First-principles data

PbCaRu₂O₆ (No. 121) was studied in r2SCAN, where its DOS within ~0.2 eV of EF equals 0.297 states/eV per atom, its electron spin polarization in an energy window around EF equals -81.74 % and its maximum atom-resolved spin moment equals 1.410 μ_B. Within PBEsol, wurtzite AlN (P63mc) is found to have a bulk modulus B0 of 202 GPa. Measurements on it find a bulk modulus of 210.4 GPa (wurtzite, derived from measured elastic constants). MgCdS₂ (No. 166) (+1.5% (0001) biaxial strain, out-of-plane dimension fixed) was studied in PBE0@PBE, where its calculated min. direct gap equals 3.115 eV. Within r2SCAN, Hf₅MoCN₅ (No. 156) (pressurized to 8 GPa) is found to have a DOS within ~0.4 eV of EF of 0.330 states/eV per atom. Within PBE+D3(BJ), Si₃C₂Ge (No. 25) (+1.6% (010) biaxial strain, out-of-plane dimension fixed) is found to have a calculated band gap Eg of 0.0 eV. Within PBEsol, a sheet of CuAlTe2 (+1.5% uniaxial strain in its plane, at right angles to a shortest lattice vector) is found to have an electron affinity χ of 3.6 eV. Within PET-OMat-S (machine-learned potential), Ni3Sn2Bi2 (C2/m) is found to have a V/N of 20 Å³ per atom. Within r2SCAN, kyanite (Al2SiO5) (P-1) (at 3 GPa) is found to have a V/N of 9 Å³ per atom. In experiments on Al2SiO5 (P-1) at ambient pressure, the volume is 9.19 Å³/atom (diffraction).